First-principles data

When RbY2TlS4 (space group P-6m2) is calculated with HISS, the computed minimum vertical band gap is 3.955 eV and the hole effective mass (harmonic mean over directions) is 1.001 m₀.
When the (11-20) surface of Ti4GaC2Se (space group P-6m2) (7.8 Å film) is calculated with r2SCAN+D3(BJ)-ATM, the work function Φ is 3.46 eV.
When a neutral S-on-Cl antisite in Mn2SCl2 (space group C2/m) (30-atom cell) is calculated with optB88-vdW, the net spin magnetisation per cell is 1 Bohr magnetons and the maximum site-projected spin moment is 4.455 Bohr magnetons.
We ran r2SCAN+SOC on the (001) surface of Rh5Pt4 (space group I4/mmm) (7.7 Å slab) and found that its computed band-gap energy is 0.00 eV.
We ran HSE06 on InNiSb (space group F-43m) and found that its computed band-gap energy is 0.00 eV.
When the (100) surface of YTi2Al4 (space group I4/mmm) (6.8 Å slab) is calculated with HSE06, the computed band-gap energy is 0.00 eV.
We ran r2SCAN on Pt4Sn (space group I4/m) and found that its formation energy from the elements is -0.23 eV per atom.
When ZrAuCu2Ni2 (space group Imm2) is calculated with SevenNet-0 (machine-learned potential), the aggregate shear-wave velocity VS is 2.079 km s⁻¹ and the elastic-constant Debye temperature TD is 290.8 K.
We ran SevenNet-l3i5+D3(BJ) (machine-learned potential) on Ti4Co3IrAs4 (space group P-43m) and found that its V/N is 15.3 A^3/atom.
We ran HSE06 on FeNi6 (space group R-3) (remark: doubtful: it includes the strain energy of another functional's geometry) and found that its formation energy from the elements is -0.13 eV per atom.
When the (110) surface of ordered Mg0.5Zn0.5Sc (space group P4/mmm) (9.4 Å slab) is calculated with HISS, the computed band-gap energy is 0.00 eV.
When Ba2La2SbAs (space group Cmcm) is calculated with WC, the DOS near EF (about ±0.4 eV) is 1.071 states/eV per atom.
We ran PBEsol on a neutral Al vacancy (next to 3 Al, 12 Fe and 1 Nb) in NbFe8Al3 (space group P3m1) (36-atom cell) and found that its DOS near EF (about ±0.4 eV) is 1.079 states/eV per atom, its spin polarization P close to the Fermi level is -0.85 %, its net spin magnetisation per cell is 26.57 Bohr magnetons and its maximum site-projected spin moment is 1.470 Bohr magnetons.
We ran r2SCAN on a neutral germanium monovacancy (VGe) (site 2 of 6) in ordered Sn0.3125Ge0.375Si0.3125 (space group P1) (cell size N_atoms = 32) and found that its greatest distance moved by any host atom is 2.576 angstrom.
When La2Ru2Ga (space group C2/c) is calculated with HSE06, the DOS near EF (about ±0.4 eV) is 0.383 states/eV per atom.
We ran HSE06 on PtNi6Zn2 (space group C2/m) and found that its magnetization M is 0.49 Bohr magnetons per atom.
When zinc replacing gallium (ZnGa) (site 3 of 4) in Ga4AlPSb4 (space group R3m) (site fraction 1/12) is calculated with r2SCAN, the substitution energy E_sub is 0.47 eV.
We ran HSEsol on the (110) surface of YTaN2O (space group Pmc21) (6.3 Å slab) and found that its conduction band minimum below the vacuum level is 3.61 eV.
When a neutral tantalum monovacancy (VTa) in TaGe2 (space group P3212) (27-site supercell, μ_Ge at the Ge-rich limit) is calculated with AM05 (remark: doubtful: it includes the strain energy of another functional's geometry), the formation energy is 1.47 eV.
We ran rev-vdW-DF2 on a neutral Sb-on-Se antisite (site 1 of 4) in Sb6S2Se4Te3 (space group P1) (30-atom cell) and found that its computed occupied-unoccupied gap is 0.000 eV.
When the (100) surface of ordered Cd0.6Zn0.4Te (space group I-4m2) (8.9 Å slab) is calculated with HISS, the computed band-gap energy is 2.60 eV. In experiments on Cd0.6Zn0.4Te (alloy, F-43m), the band gap is 1.84 eV (film, 4.5 K, exciton photoluminescence plus binding energy).
When HfSc3Zn2Al6 (space group R3m) is calculated with PET-OMAD-S (machine-learned potential), the V/N is 17.1 A^3/atom.
We ran GFN1-xTB (tight binding) on Ti5MoSe8 (space group Pm) (middle one of the dopant pairs) and found that its DOS near EF (about ±0.4 eV) is 2.312 states/eV per atom.
We ran PET-OMat-S (machine-learned potential) on nickel replacing copper (NiCu) (site 1 of 2) in Cu3AsS4 (space group Pmn21) (site fraction 1/12) and found that its substitution energy E_sub is 0.17 eV.